Computed values

Formula, Symmetry, Case, Method, Remark, Computed band gap [eV], experimental value
Ag4GdLi3, Im-3m, -, WC, -, 0.0, -
Ni3Fe2(10-11) surface, R-3m, t_film = 4.3 Å, DFT-PBEsol, -, 0.0, -
Ge4H, -, "2D form, chlorine replacing the outermost hydrogen", revPBE+D3(BJ), doubtful: so small a gap may close between the k-points, 0.0, -
alpha-SnO, P4/nmm, -, DFT (LDA), doubtful: so small a gap may close between the k-points, 0.0, "band gap = 0.7 eV (indirect, optical absorption)"
CoSbO4, Imma, -, PBE+rVV10L, -, 1.1, -
InKS2(11-20) surface, R-3m, t_film = 7.8 Å, r²SCAN+rVV10, -, 2.9, -
Zn2SSe(11-20) surface, R3m, t_film = 5.9 Å, DFT (LDA), -, 2.3, -
Mg5S3Se2(010) surface, Cm, t_film = 6.1 Å, DFT-PBEsol, -, 2.8, -
InSbTe3, R3m, "sheet, 2 layers", optB88-vdW, doubtful: so small a gap may close between the k-points, 0.0, -
Pt3Se2S4, -, sheet, revPBE, -, 1.7, -
Pd2AsPBr2, P21, -, LAK, -, 0.2, -
HfO2, P42/nmc, "(100) surface, 3.6 Å film", HSE03, -, 5.2, bulk HfO2 (phase not stated): band gap = 5.68 eV (approximate value)
GaIn3P4(010) surface, Cm, t_film = 10.2 Å, DFT-HSE06, -, 1.7, "In0.75Ga0.25P (P63mc): band gap = 1.6 eV (nanostructure, 10 K, photoluminescence assigned to band-to-band emission)"
SiGeO4, P-421m, -, DFT-r2SCAN, -, 3.4, -
Bi2PV3C6, -, sheet, DFT (LDA), -, 0.5, -
BaSO3, Pnma, -, B3LYP, -, 6.5, -
Cd2Zn2Se2STe, Pmm2, -, DFT-r2SCAN, -, 1.1, -
Sn3HfTe8, -, 2D form, DFT-r2SCAN, -, 0.0, -
Zr2HgCdP3Cl3, Cm, -, GLLB-SC, -, 0.9, -
HfSnO4(110) surface, I41md, t_film = 9.7 Å, PBE0@PBE, -, 4.9, -
Zn3Pd3NiLa2Ge3, P3m1, -, DFT-PBE, -, 0.0, -
LaBO3, -, "(010)-oriented film, approximately 8 Å thick, with Se on the outermost O sites", DFT-r2SCAN, -, 1.9, -
L12 SnPd3, -, -, DFT-PBE, -, 0.0, -
BN(110) surface, F-43m, t_film = 7.6 Å, non-SCC DFTB+LJ (tight binding), -, 3.9, "bulk BN (cubic (zincblende), F-43m): band gap = 6.0 eV (indirect)"
wurtzite GaP(10-10) surface, P63mc, t_film = 13.3 Å, HSE06@PBE, -, 2.0, "GaP (P63mc): band gap = 2.19 eV (nanostructure, film, 10 K, photoluminescence excitation)"
Cu3AgCo(010) surface, Imm2, t_film = 7.3 Å, DFT-PBE, -, 0.0, -
θ-Al2O3, C2/m, "(100) surface, 5.8 Å film", DFT-r2SCAN, -, 5.2, "bulk Al2O3 (θ, C2/m): band gap = 7.4 eV"
Zn3MgO4(010) surface, Cm, t_film = 4.9 Å, HSE06@PBE, -, 3.6, "Mg0.25Zn0.75O (alloy, wurtzite, P63mc): band gap = 3.8 eV (film, 300 K, optical absorption)"
Ga3TeS2, -, 2D form, DFT-HSE06, -, 2.5, -
Sn2S3Se, Cm, "2D form, 2 ML", PBE+D3(BJ), -, 1.0, -
GaAlCl6, C2, -, PBE+D4, -, 3.6, -
Cu4BrCl3, P-43m, -, DFT (LDA), -, 1.0, -